Task: estimate the PBEsol result for Na3Hg (Fm-3m) (at 6 GPa).
Answer: a-axis length 7.001 angstrom, volumetric mass density 5.218 g/cm^3, mean distance to the closest neighbouring atom 3.031 angstrom, minimum first-shell distance around Na 3.031 angstrom, distance from Na to its farthest first-shell neighbor 3.031 angstrom and change in cell volume -21.40 %
In the lab, Na3Hg (α, Na3As type, P63/mmc) at ambient pressure shows a density of 3.56 g/cm³ (307 K, X-ray density from lattice parameters).

Q: What does PBEsol give for Sn$_2$CGe (Pm)?
A: The a-axis length is 6.302 angstrom, the b-axis length is 2.790 angstrom, the unit-cell parameter c is 8.856 angstrom, the volumetric mass density is 6.966 g/cm^3, the mean distance to the closest neighbouring atom is 2.216 angstrom and the β angle of the conventional unit cell is 99.63 deg.

Task: estimate the PBEsol result for Ni$_3$PdGe$_4$ (Pm) (at 15 GPa).
Answer: a-axis length 5.303 angstrom, b-axis length 3.375 angstrom, unit-cell parameter c 5.690 angstrom, volumetric mass density 9.342 g/cm^3, mean distance to the closest neighbouring atom 2.315 angstrom and minimum first-shell distance around Ni 2.251 angstrom

Q: What does PBE give for MgZn7S8 (P3m1) (+3% biaxial strain in the (0001) plane)?
A: The a-axis length is 7.974 angstrom, the unit-cell parameter c is 6.220 angstrom, the volumetric mass density is 3.580 g/cm^3, the mean distance to the closest neighbouring atom is 2.379 angstrom, the minimum first-shell distance around S is 2.366 angstrom and the distance from S to its farthest first-shell neighbor is 2.474 angstrom.

Q: What does r²SCAN give for ordered Sn$_{0.25}$Ge$_{0.75}$Se (C2/m)?
A: The a-axis length is 13.40 angstrom, the b-axis length is 4.035 angstrom, the unit-cell parameter c is 7.085 angstrom, the volumetric mass density is 5.752 g/cm^3, the mean distance to the closest neighbouring atom is 2.752 angstrom and the β angle of the conventional unit cell is 100.4 deg.

Task: estimate the PBEsol result for Ag$_2$Au (P$\bar{3}$m1).
Answer: a-axis length 2.877 angstrom, unit-cell parameter c 7.007 angstrom, volumetric mass density 13.64 g/cm^3 and mean distance to the closest neighbouring atom 2.855 angstrom

Q: What does r²SCAN give for CuAu-ordered GaAs$_{0.5}$Sb$_{0.5}$ (-1.2% biaxial strain in the (001) plane)?
A: The a-axis length is 4.125 angstrom, the unit-cell parameter c is 5.962 angstrom, the volumetric mass density is 5.502 g/cm^3, the mean distance to the closest neighbouring atom is 2.516 angstrom, the minimum first-shell distance around Ga is 2.486 angstrom and the distance from Ga to its farthest first-shell neighbor is 2.606 angstrom.

Q: What does PBEsol give for NaLiCo2O4 (Pmm2) (-2.4% uniaxial strain along [001])?
A: The a-axis length is 2.847 angstrom, the b-axis length is 3.911 angstrom, the unit-cell parameter c is 6.676 angstrom, the volumetric mass density is 4.730 g/cm^3, the mean distance to the closest neighbouring atom is 1.929 angstrom and the minimum first-shell distance around Na is 2.128 angstrom.

Q: What does PBEsol give for ZrHfBa$_2$O$_6$ (Fm$\bar{3}$m)?
A: The a-axis length is 8.345 angstrom, the volumetric mass density is 7.319 g/cm^3, the mean distance to the closest neighbouring atom is 2.253 angstrom, the minimum first-shell distance around Zr is 2.097 angstrom and the distance from Zr to its farthest first-shell neighbor is 2.097 angstrom.

Q: What does PBEsol give for Ta2Nb2VN5 (C2/m) (at 3 GPa)?
A: The a-axis length is 10.13 angstrom, the b-axis length is 3.037 angstrom, the unit-cell parameter c is 7.497 angstrom, the volumetric mass density is 11.02 g/cm^3, the mean distance to the closest neighbouring atom is 2.121 angstrom and the minimum first-shell distance around Ta is 2.103 angstrom.

Task: estimate the PBEsol result for Pb$_3$S$_2$Se (Immm) (+1.5% uniaxial strain along [100]).
Answer: a-axis length 4.281 angstrom, b-axis length 5.974 angstrom, unit-cell parameter c 12.55 angstrom, volumetric mass density 7.912 g/cm^3, mean distance to the closest neighbouring atom 2.963 angstrom and minimum first-shell distance around Pb 2.954 angstrom

Q: What does r²SCAN give for a freestanding sheet of Pt$_2$SnS$_2$Te$_3$Se (-2.4% uniaxial strain along a shortest lattice vector)?
A: The a-axis length is 6.438 angstrom, the b-axis length is 6.598 angstrom, the mean distance to the closest neighbouring atom is 2.522 angstrom, the separation of the outermost nuclei along the surface normal is 3.252 angstrom, the minimum first-shell distance around S is 2.385 angstrom and the distance from S to its farthest first-shell neighbor is 2.583 angstrom.

Task: estimate the PBEsol result for NiAgSi4 (P4/mmm) (-2% biaxial strain in the (001) plane).
Answer: a-axis length 3.687 angstrom, unit-cell parameter c 6.717 angstrom, volumetric mass density 5.071 g/cm^3, mean distance to the closest neighbouring atom 2.392 angstrom, minimum first-shell distance around Ag 2.662 angstrom and distance from Ag to its farthest first-shell neighbor 2.662 angstrom

Task: estimate the PBE+U result for Ga$_7$AuGd$_2$ (P4mm).
Answer: a-axis length 4.295 angstrom and unit-cell parameter c 10.88 angstrom

Task: estimate the PBE result for Hf3TiO8 (Pmm2).
Answer: a-axis length 3.531 angstrom, b-axis length 7.133 angstrom, unit-cell parameter c 5.258 angstrom, volumetric mass density 8.920 g/cm^3 and mean distance to the closest neighbouring atom 1.997 angstrom

Task: estimate the PBE result for InAgTe$_2$ (P$\bar{4}$m2).
Answer: a-axis length 4.592 angstrom, unit-cell parameter c 6.588 angstrom, volumetric mass density 5.714 g/cm^3, mean distance to the closest neighbouring atom 2.809 angstrom, minimum first-shell distance around In 2.859 angstrom and distance from In to its farthest first-shell neighbor 2.859 angstrom
In experiments on InAgTe2 (chalcopyrite, I-42d), the density is 6.12 g/cm³ (X-ray).

Task: estimate the PBEsol result for FeBaO$_3$ (Pm$\bar{3}$m) (spins ferromagnetic).
Answer: a-axis length 3.887 angstrom, volumetric mass density 6.821 g/cm^3 and mean distance to the closest neighbouring atom 2.104 angstrom
Experiment gives FeBaO3 (cubic perovskite, Pm-3m) a = 3.97 Å (powder). Experiment gives FeBaO3 (perovskite type) a density of 6.303 g/cm³ (X-ray cell volume).

Q: What does PBEsol give for ZrNb$_4$N$_5$ (R$\bar{3}$m) (at 6 GPa)?
A: The a-axis length is 3.104 angstrom, the unit-cell parameter c is 37.89 angstrom, the volumetric mass density is 8.399 g/cm^3, the mean distance to the closest neighbouring atom is 2.183 angstrom and the ⟨d$_{NN}$⟩ (Nb site, 6-fold coordination) is 2.182 angstrom.

Q: What does PBE give for VNbTa$_4$C$_4$ (C2/m)?
A: The a-axis length is 14.87 angstrom, the b-axis length is 3.129 angstrom, the unit-cell parameter c is 5.412 angstrom, the volumetric mass density is 12.17 g/cm^3, the mean distance to the closest neighbouring atom is 2.161 angstrom and the β angle of the conventional unit cell is 97.03 deg.

Q: What does PBEsol give for ZnMgAs$_2$O$_7$ (C2) (C2 order with 100% unlike pairs) (remark: doubtful: the cell's symmetry or starting geometry may have kept it from a lower structure)?
A: The a-axis length is 6.555 angstrom, the b-axis length is 8.538 angstrom, the unit-cell parameter c is 4.810 angstrom, the volumetric mass density is 4.465 g/cm^3 and the mean distance to the closest neighbouring atom is 1.759 angstrom.

Task: estimate the PBEsol result for ScMo$_3$N (Pm$\bar{3}$m) (at 1.5 GPa).
Answer: a-axis length 4.142 angstrom, volumetric mass density 8.104 g/cm^3, mean distance to the closest neighbouring atom 2.243 angstrom and ⟨d$_{NN}$⟩ (Mo site, 2-fold coordination) 2.071 angstrom

Q: What does PBE give for Co$_9$PtFeMn (P3m1) (+2% biaxial strain in the (0001) plane)?
A: The a-axis length is 5.183 angstrom, the unit-cell parameter c is 6.158 angstrom, the volumetric mass density is 9.693 g/cm^3, the mean distance to the closest neighbouring atom is 2.514 angstrom, the minimum first-shell distance around Pt is 2.558 angstrom and the distance from Pt to its farthest first-shell neighbor is 2.592 angstrom.

Task: estimate the PBE result for Au2In (P63/mmc).
Answer: a-axis length 4.833 angstrom, unit-cell parameter c 5.834 angstrom, volumetric mass density 14.32 g/cm^3 and mean distance to the closest neighbouring atom 2.833 angstrom

Q: What does r²SCAN+D3(BJ) give for beta-SiBr$_4$ (-0.75% uniaxial strain along [001])?
A: The a-axis length is 10.07 angstrom, the b-axis length is 6.698 angstrom, the unit-cell parameter c is 10.09 angstrom, the volumetric mass density is 3.471 g/cm^3, the mean distance to the closest neighbouring atom is 2.193 angstrom and the minimum first-shell distance around Si is 2.192 angstrom.
Measurements on SiBr4 (P21/c) find a = 10.285, b = 6.763, c = 10.377 Å (single crystal, 271 K, single-crystal X-ray diffraction, on the paper's own axes). Measurements on unstrained SiBr4 (phase not stated) find a density of 3.292 g/cm³ (194 K, solid).